Task: estimate the r²SCAN result for palladinite (palladium(II) oxide) (under 15 GPa).
Answer: lowest Γ-point phonon frequency excluding acoustic modes (imaginary reported as negative) 161.4 cm-1

Q: What does GGA-PBEsol give for AlYScN3 (No. 156)?
A: The ΔHf is -1.6 eV per atom.

Q: What does PET-OMAD-S (machine-learned potential) give for A15 AuTa3?
A: The GH is 67.89 GPa, the E_VRH is 182.5 GPa, the C11 is 357.2 GPa, the C12 is 113.6 GPa, the C44 is 44.94 GPa and the VRH Poisson's ratio is 0.344.

Task: estimate the r²SCAN result for RuWTa2 (No. 123).
Answer: ab-plane ρ × λ 18.23 10⁻¹⁶ Ω m², ρλ along the c-axis 18.64 10⁻¹⁶ Ω m², VRH Poisson's ratio 0.318, isotropic aggregate VP 5.001 km/s, polycrystalline transverse sound velocity 2.582 km/s and Debye temperature from elastic constants 339.7 K

Q: What does GFN1-xTB (tight binding) give for wurtzite boron phosphide ((11-20) in-plane biaxial strain of -1.2%)?
A: The mean atomic volume is 12 Å³/atom.
Experiment gives unstrained BP (F-43m) a volume of 11.68 Å³/atom (diffraction).

Task: estimate the GGA-PBEsol result for WTaN (No. 156).
Answer: ρ_calc 16.59 g cm⁻³, average nearest-neighbor distance ⟨dNN⟩ 2.128 Å, a-axis length 3.044 Å, lattice constant c 4.723 Å and W-site bond length averaged over the 3 nearest neighbours 2.114 Å

Q: What does GGA-PBEsol give for Li3Sb (lithium antimonide) (No. 225) ((001) in-plane biaxial strain of -0.8%)?
A: The mean atomic volume is 17 Å³/atom.
Experiment gives unstrained Li3Sb (Fm-3m) a volume of 17.64 Å³/atom (diffraction).

Task: estimate the r²SCAN result for hcp cadmium metal (-0.8% uniaxial deformation along [0001]).
Answer: mean atomic volume 22 Å³/atom
Experimentally, unstrained Cd (P63/mmc) has a volume of 21.59 Å³/atom (diffraction).

Task: estimate the r²SCAN result for Cu2MgS2 (No. 139).
Answer: mean atomic volume 16 Å³/atom

Task: estimate the GW (G0W0@PBEsol) result for zinc-blende beryllium selenide (No. 216).
Answer: calculated Eg (direct) 5.796 eV
In the lab, BeSe (F-43m) shows a smallest direct gap of 5.5 eV (zincblende, direct gap at zone centre).

Q: What does PBE+D3 give for MgZnO2 (R3m)?
A: The calculated Eg (direct) is 1.554 eV.
When MgZnO2 (alloy, P63mc) is measured, the band gap is 4.5 eV (film).

Task: estimate the GGA-PBE result for rock-salt calcium sulphide.
Answer: conduction-band effective mass 0.41 mₑ

Task: estimate the PET-OMAD-S (machine-learned potential) result for B1 yttrium monosulfide.
Answer: mean atomic volume 20 Å³/atom
Experimentally, it has a volume of 20.65 Å³/atom (diffraction).

Task: estimate the GGA-PBEsol result for HfSiSe (hafnium silicon selenide) (No. 129).
Answer: GH 86.21 GPa, E_VRH 210.7 GPa, C11 240.5 GPa, C12 78.72 GPa, C13 87.76 GPa and C33 163.2 GPa

Task: estimate the PET-OMat-S (machine-learned potential) result for NaCl (table salt).
Answer: mean atomic volume 23 Å³/atom
As measured, it has a volume of 22.43 Å³/atom (diffraction).

Q: What does GFN1-xTB (tight binding) give for wurtzite germanium carbide (No. 186) (under 1.5 GPa)?
A: The harmonic mean of the directional hole effective masses is 0.589 mₑ.